Task: estimate the CHGNet 0.3.0 (machine-learned potential) result for RhCo3 (P-6m2, #187) (-0.5% uniaxial deformation along [0001]).
Answer: strain energy 0.198 meV/atom and stress along the uniaxial loading direction (positive for tension) -1.089 GPa

Task: estimate the mBEEF result for Ti3Fe4Ga (P4/mmm).
Answer: density of states within about 0.2 eV of the Fermi energy 0.362 states/eV per atom

Q: What does MACE-MPA-0 (machine-learned potential) give for PdAu2In (P3m1, #156) (-1.5% uniaxial deformation along [11-20])?
A: The average volume per atom is 18.7 Å^3/atom.

Task: estimate the SevenNet-0 (machine-learned potential) result for CdPtF6 (P-31c).
Answer: average volume per atom 14.5 Å^3/atom
Experimentally, CdPtF6 (R-3) has a volume of 13.82 Å³/atom (diffraction).

Q: What does LDA give for NbW4Mo5 (P4/mmm, #123) (remark: doubtful)?
A: The density of states within about 0.2 eV of the Fermi energy is 0.587 states/eV per atom.

Task: estimate the LDA result for NiCu5Sn2 (Pmm2, #25).
Answer: density of states within about 0.2 eV of the Fermi energy 0.345 states/eV per atom

Q: What does r²SCAN give for LaNiRuIn2 (P4/nmm, #129)?
A: The density of states within about 0.2 eV of the Fermi energy is 0.467 states/eV per atom.

Task: estimate the PET-OMat-S (machine-learned potential) result for Sn2Pb3Se2Te3 (R-3m, #166) (remark: without LO-TO splitting).
Answer: top zone-centre optical mode 141 cm-1

Q: What does PET-OMat-S (machine-learned potential) give for Ga6NP5 (P3m1, #156)?
A: The average volume per atom is 19.3 Å^3/atom.

Q: What does MACE-MPA-0 (machine-learned potential) give for Mn2Ga5 (P4/mbm, #127) ((110) in-plane biaxial strain of +3.6%)?
A: The average volume per atom is 15.9 Å^3/atom.
When unstrained Mn2Ga5 (P4/mbm) is measured, the volume is 15.19 Å³/atom (293 K, diffraction).

Task: estimate the HISS result for Sc3CoAg2 (Cmmm, #65).
Answer: average volume per atom 18.4 Å^3/atom

Task: estimate the AM05 result for Y2PdAu3Ga4 (P-4m2, #115) (using the Y2PdCu3Ga4 cell parameters).
Answer: density of states within about 0.2 eV of the Fermi energy 0.439 states/eV per atom